Calculated properties

When a neutral Cr-on-Li antisite defect in CrLiS2 (C2/m, monoclinic) (calculated in a cell of 32 atoms) is calculated with DD-r2SCANH, the theoretical widest gap near the Fermi level is 1.042 eV, the theoretical gap between filled and empty levels is 0.441 eV, the net spin moment of the cell is 5 μB and the largest spin moment on one atom is 3.744 μB.
We ran DFT-PBEsol on ordered Ta0.8Nb0.2W (Cmmm, orthorhombic) and found that its formation energy is -0.09 eV per atom.
We ran DFT-PBEsol on GaCo5BC (Imm2, orthorhombic) and found that its net magnetic moment is 0.27 μB per atom.
When VIr3 (P63/mmc) is calculated with OFR2, the density of states within about 0.2 eV of the Fermi level is 0.399 states/eV per atom.
When W replacing Ta (16-fold site) in Co7Nb3Ta3 (R3m, rhombohedral) (1 of 12 replaced) is calculated with DFT-PBEsol, the density of states within about 0.4 eV of the Fermi level is 1.222 states/eV per atom.
We ran PET-OMat-S (machine-learned potential) on Cs2MnI6 (Fm-3m) and found that its formation energy is -1.02 eV per atom.
We ran TM on the (0001) surface of MgMn2F6 (R-3) (20.3 Å film) and found that its largest spin moment on one atom is 4.584 μB.
We ran DFT (r2SCAN) on a two-dimensional crystal of ReMo3TaS10 and found that its ionization potential is 5.42 eV.
We ran MACE-MPA-0 (machine-learned potential) on Au replacing Fe in PtRh6Fe (P4/mmm, tetragonal) (1 of 4 replaced) and found that its substitution energy is 0.82 eV.
When a (010) slab of orthorhombic silver gallium sulfide (11.9 Å thick layer) is calculated with DFT-PBEsol, the theoretical smallest direct gap is 1.562 eV. As measured, AgGaS2 (Pna21) has a band gap of 2.7 eV (nanostructure, 295 K, optical absorption).
We ran PET-OMat-S (machine-learned potential) on Co substituting for Ni in NiAl3 (Pmmm) (1 in 8) and found that its substitution energy is 0.05 eV.
We ran PET-OMAD-S (machine-learned potential) on a neutral missing Cs atom in HgCs2ClBr3 (Immm, orthorhombic) (vs. pure elements, 35 atoms/cell) and found that its formation energy is 3.84 eV.